Simulation summary

NaRuO3 [No. 167] / CHGNet 0.3.0 (machine-learned potential) / lowest zone-centre optic mode frequency (negative when imaginary): 67.84 cm^-1
LiSnNO [No. 160] / r2SCAN / mass density: 4.900 g/cm³ / average nearest-neighbour interatomic distance: 2.000 Å / cell length a: 3.355 Å / lattice parameter c: 16.23 Å / mean bond length between the Sn site and its 4 nearest neighbours: 2.042 Å
Ti2TaIr [P42/mmc] / PET-MAD-S 1.6 (machine-learned potential) / K0: 170 GPa
Ta2MoGa [P4/mmm] / WC (remark: doubtful) / Fermi velocity averaged over the Fermi surface: 3.740 10⁵ m/s
ScZnIn [F-43m] / MS-PBEl / formation energy per atom: -0.37 eV per atom
ZrPdGa [No. 187], in the NbPdGa lattice / WC / theoretical band gap: 0.00 eV
Y3As2 [No. 166] / PET-OMat-S (machine-learned potential) (remark: without LO-TO splitting) / top zone-centre optical mode: 204 cm^-1
epsilon-Hf3N2 / LDA / theoretical band gap: 0.00 eV
ordered SrRu2Si0.5Ge1.5 [No. 38] / vdW-DF2 / volume per atom: 21.0 Å³/atom
ordered Ga0.4Al0.6P0.4Sb0.6 [No. 160], under 1.5 GPa / r²SCAN-L / theoretical minimum direct energy gap: 0.665 eV
Ba2SrMg2P4 [No. 12] / r2SCAN / lowest zone-centre optic mode frequency (negative when imaginary): 70.63 cm^-1
SrVO2 [No. 166] / r2SCAN (remark: not the ground state) / formation energy per atom: -2.48 eV per atom
Cs3AsO4 [No. 173] / SevenNet-0 (machine-learned potential) (remark: without LO-TO splitting) / top zone-centre optical mode: 749 cm^-1
KNa2BiO4 [No. 121] / PBEsol+D3(BJ) / theoretical minimum direct energy gap: 1.462 eV
K2NiF4-type Sr2TiO4, [100], [001] shear strain component = +3% / r²SCAN+rVV10 / strain energy: 2.758 meV/atom / τ_shear: 2.185 GPa
M-YTaO4 / r2SCAN / Hill-averaged shear modulus GH: 77.74 GPa / isotropic Young's modulus in the Voigt–Reuss–Hill (VRH) scheme: 201.4 GPa / ν_VRH: 0.295 / polycrystalline longitudinal elastic wave velocity vl: 5.970 km/s / shear sound speed (polycrystalline): 3.217 km/s / θD from elastic constants: 463.2 K; vs observed: YTaO4 (P2/c): Young's modulus 182 GPa (film, nanoindentation)